DFT results

At the SCAN level, ordered Al0.5Ga0.5P0.75As0.25 (P3m1) shows a lowest photon energy hν with α ≥ 10 μm⁻¹ of 3.018 eV, a R(589 nm) of 29.25 %, an optical constant n at 589 nm of 3.356, a k (589 nm) of 0.013, an optical constant n at 193 nm of 1.612 and a k (193 nm) of 2.919.

According to DFT-PBEsol, zinc-blende InP (F-43m) has a cell volume per atom of 25.3 Å^3/atom. Measurements on it find a volume of 25.03 Å³/atom (diffraction).

According to DFT-r2SCAN, Gd2CuO4 (I4/mmm) has a density of states N(E) averaged over approximately E_F ± 0.2 eV of 0.098 states/eV per atom, a spin polarization around the Fermi energy of -3.93 % and a largest atomic spin magnetic moment of 6.746 μB.

At the MACE-MPA-0 (machine-learned potential) level, Zr2FeIr (P4/mmm) shows a C44 of 54.25 GPa, a Poisson's ratio (Hill) of 0.349, a longitudinal wave velocity of the polycrystalline aggregate of 4.547 km/s, a transverse elastic wave velocity in the polycrystal of 2.188 km/s and a Θ_D (elastic) of 283.1 K.

According to DFT-r2SCAN, La2SiO5 (lanthanum monosilicate) (C2/c) (+3% biaxial strain in the (001) plane) has a lowest optical phonon frequency at Γ (imaginary shown as negative) of 51.75 cm-1, a direction-averaged optical dielectric constant of 3.317 and a mean long-wavelength refractive index of 1.821. In experiments on unstrained La2SiO5 (P21/c), the refractive index is 1.855 (at 589 nm, middle principal value).

At the DFT-PBEsol level, L12 Rh3Ti (+1.2% biaxial strain in the (110) plane) shows a Fermi velocity averaged over the Fermi surface of 3.942 10⁵ m/s, a strain-induced change in total energy of 6.421 meV/atom and an average of the two in-plane principal stresses (tension taken as positive) of 6.132 GPa.

According to DFT-r2SCAN, sodium indium bismuth chloride (Na2InBiCl6) (R3) (on the lattice of Na2InBiBr6) has a mean nearest-neighbour distance of 2.832 angstrom and an average distance from the Cl site to its 4 nearest neighbors of 3.022 angstrom.

According to SCAN+rVV10, barium strontium calcium oxide (BaSrCa4O6) (C2/m) (remark: doubtful: it includes the strain energy of another functional's geometry) has an E_f of -3.15 eV/atom.